rVV10 gives a neutral S-on-Se antisite (next to 3 Pt) in Sn3PtS6Se2 (space group P3m1) (36-atom cell) a calculated widest gap near the Fermi level of 0.215 eV and a calculated gap between filled and empty levels of 0.215 eV.

MN15 predicts that the cadmium zinc selenide CdZn2Se3 (space group #119) has a calculated widest gap near the Fermi level of 3.091 eV and a calculated gap between filled and empty levels of 3.091 eV.

Experimentally, CuAlSe2 (I-42d) has a band gap of 2.67 eV (295 K). DFT-PBEsol gives chalcopyrite CuAlSe2 (space group I-42d) a calculated widest gap near the Fermi level of 0.934 eV and a calculated gap between filled and empty levels of 0.934 eV.

GW (G₀W₀@HSE06) predicts that the cadmium mercury zinc sulfide CdHg2ZnS4 (space group #160) has a calculated widest gap near the Fermi level of 1.236 eV and a calculated gap between filled and empty levels of 1.236 eV.

r²SCAN+D3(BJ)-ATM gives a cadmium-for-zinc substitution (Cd(Zn)) in lithium niobate-type GeO3Zn (sublattice concentration 1/8) a calculated widest gap near the Fermi level of 2.404 eV and a calculated gap between filled and empty levels of 2.404 eV.

Measurements on undoped ZnSe (zincblende, F-43m) find a band gap of 2.7 eV (298 K). r²SCAN+rVV10 gives a nickel-for-zinc substitution (Ni(Zn)) in zinc selenide ZnSe (25% Ni substitution) a calculated widest gap near the Fermi level of 0.867 eV and a calculated gap between filled and empty levels of 0.000 eV.

hybrid DFT (HSE06) predicts that a neutral missing antimony atom (v(Sb)) in LaO6SbSr2 (space group #14) (supercell of 40 atoms) has a calculated widest gap near the Fermi level of 2.593 eV, a calculated gap between filled and empty levels of 0.061 eV, a net spin moment of the cell of 5 μB and a largest spin moment on one atom of 0.840 μB.

hybrid DFT (HSE06) gives a neutral oxygen interstitial (O(i)) in C6Si5Sn (space group #25) (supercell of 48 atoms) a calculated widest gap near the Fermi level of 1.552 eV and a calculated gap between filled and empty levels of 1.552 eV.

In the lab, undoped P2Zn (beta, monoclinic, P21/c) shows a band gap of 1.6 eV (exciton optical spectroscopy). hybrid DFT (HSE06) predicts that a chlorine-for-phosphorus substitution (Cl(P)) (site 3 of 4) in β-P2Zn (sublattice concentration 1/16) has a calculated widest gap near the Fermi level of 1.563 eV and a calculated gap between filled and empty levels of 1.563 eV.

Experiment gives undoped CuGaS2 (chalcopyrite, I-42d) a band gap of 2.43 eV (direct). N12 gives Cd substituting for Ga in chalcopyrite CuGaS2 (space group I-42d) (1 in 8) a calculated widest gap near the Fermi level of 1.340 eV and a calculated gap between filled and empty levels of 0.000 eV.

Experiment gives SnS2 (hexagonal, P-3m1) a band gap of 2.3 eV. hybrid DFT (HSE06) gives the tin sulfide SnS2 (space group #141) a calculated widest gap near the Fermi level of 2.150 eV and a calculated gap between filled and empty levels of 2.150 eV.

In the lab, undoped Bi2Se2Te (alloy, R-3m) shows a band gap of 0.25 eV (ARPES at 10-80 K). rMS-RPBEl predicts that a lutetium-for-bismuth substitution (Lu(Bi)) in skippenite (Bi2Se2Te) (sublattice concentration 1/14) has a calculated widest gap near the Fermi level of 0.886 eV and a calculated gap between filled and empty levels of 0.886 eV.

DFT (r2SCAN) gives a phosphorus-for-nitrogen substitution (P(N)) (site 3 of 4) in strontium niobium nitride Sr2NbN3 (space group #15) (sublattice concentration 1/12) a calculated widest gap near the Fermi level of 2.342 eV and a calculated gap between filled and empty levels of 2.342 eV.

r²SCAN50 predicts that Ba3N2NiO (space group #123) has a calculated widest gap near the Fermi level of 3.976 eV, a calculated gap between filled and empty levels of 3.976 eV and a largest spin moment on one atom of 1.472 μB.

hybrid DFT (HSE06) gives an antimony-for-tellurium substitution (Sb(Te)) (next to 2 Cd and 2 Mg) in Cd2MgSTe2 (space group #8) (sublattice concentration 1/12) a calculated widest gap near the Fermi level of 1.372 eV and a calculated gap between filled and empty levels of 0.000 eV.

HSE12s gives an arsenic-for-magnesium substitution (As(Mg)) (4-fold site) in BMg3N3 (space group #194) (sublattice concentration 1/18) a calculated widest gap near the Fermi level of 2.075 eV, a calculated gap between filled and empty levels of 0.000 eV, a net spin moment of the cell of 1 μB and a largest spin moment on one atom of 0.131 μB.

hybrid DFT (HSE06) gives a rhodium-for-cobalt substitution (Rh(Co)) in C4CoLiO4 (space group #215) (sublattice concentration 1/4) a calculated widest gap near the Fermi level of 5.010 eV and a calculated gap between filled and empty levels of 5.010 eV.

Experiment gives undoped In2S3 (β, I41/amd) a band gap of 2.1 eV (indirect). r²SCAN+D3(BJ) predicts that a selenium-for-sulfur substitution (Se(S)) (site 2 of 3) in indium sulfide In2S3 (space group #55) (sublattice concentration 1/24) has a calculated widest gap near the Fermi level of 1.628 eV and a calculated gap between filled and empty levels of 1.628 eV.

DFT-PBEsol gives Zn4S2SeTe (space group Pm) (under -2.4% of biaxial strain in the (001) plane ({10-10} on the underlying hexagonal axes)) a calculated widest gap near the Fermi level of 0.557 eV and a calculated gap between filled and empty levels of 0.557 eV.

hybrid DFT (HSE06) gives a neutral missing arsenic atom (v(As)) in Al3AsP2 (space group #156) (supercell of 24 atoms) (remark: doubtful) a calculated widest gap near the Fermi level of 0.865 eV, a net spin moment of the cell of 0.500 μB and a largest spin moment on one atom of 0.040 μB.

hybrid DFT (HSE06) predicts that an iodine-for-selenium substitution (I(Se)) (site 4 of 4) in MgSSeZn (space group #6) (sublattice concentration 1/8) (remark: doubtful: the moment doesn't fit the electron count, so bands are partly filled on this k-mesh) has a calculated widest gap near the Fermi level of 1.723 eV, a calculated gap between filled and empty levels of 0.000 eV, a net spin moment of the cell of 0.500 μB and a largest spin moment on one atom of 0.093 μB.

hybrid DFT (HSE06) gives bandylite (BClCuH4O4) (remark: doubtful) a calculated widest gap near the Fermi level of 3.563 eV.

DFT (r2SCAN) predicts that a neutral missing antimony atom (v(Sb)) in Br3Ca3Sb (space group #221) (supercell of 28 atoms) has a calculated widest gap near the Fermi level of 1.351 eV and a calculated gap between filled and empty levels of 0.000 eV.

hybrid DFT (HSE06) predicts that Ti substituting for Al in delafossite CuAlO2 (space group R-3m) (1 in 16) (remark: doubtful) has a calculated widest gap near the Fermi level of 2.304 eV.

hybrid DFT (HSE06) predicts that a neutral fluorine interstitial (F(i)) in GeN3Sr3 (space group #148) (supercell of 28 atoms) has a calculated widest gap near the Fermi level of 0.847 eV and a calculated gap between filled and empty levels of 0.000 eV.

hybrid DFT (HSE06) gives cubic F6Rb2Ti (space group #225) a calculated widest gap near the Fermi level of 7.335 eV and a calculated gap between filled and empty levels of 7.335 eV.

When undoped CaO (rocksalt, Fm-3m) is measured, the band gap is 6.9 eV. GW (G₀W₀@r²SCAN) predicts that a ruthenium-for-calcium substitution (Ru(Ca)) in calcium oxide CaO (sublattice concentration 1/16) has a calculated widest gap near the Fermi level of 3.596 eV and a calculated gap between filled and empty levels of 3.596 eV.

mBEEF predicts that C4FeK2O4 (space group #70) has a calculated widest gap near the Fermi level of 3.836 eV and a calculated gap between filled and empty levels of 3.836 eV.

WC predicts that a tungsten-for-molybdenum substitution (W(Mo)) in yttrium molybdenum nitride YMoN3 (space group #15) (sublattice concentration 1/8) has a calculated widest gap near the Fermi level of 2.005 eV and a calculated gap between filled and empty levels of 2.005 eV.

rev-vdW-DF2 predicts that the tungsten vanadium rhenium sulfide W2VReS8 (space group #25) has a calculated widest gap near the Fermi level of 0.481 eV and a calculated gap between filled and empty levels of 0.481 eV.

DFT (LDA) predicts that the rubidium lithium thorium oxide Rb2Li2ThO4 (space group #12) has a calculated widest gap near the Fermi level of 3.461 eV and a calculated gap between filled and empty levels of 3.461 eV.

TPSSh predicts that an arsenic-for-antimony substitution (As(Sb)) in cesium gold antimonide Cs2AuSb (space group #63) (sublattice concentration 1/8) has a calculated widest gap near the Fermi level of 1.700 eV and a calculated gap between filled and empty levels of 1.700 eV.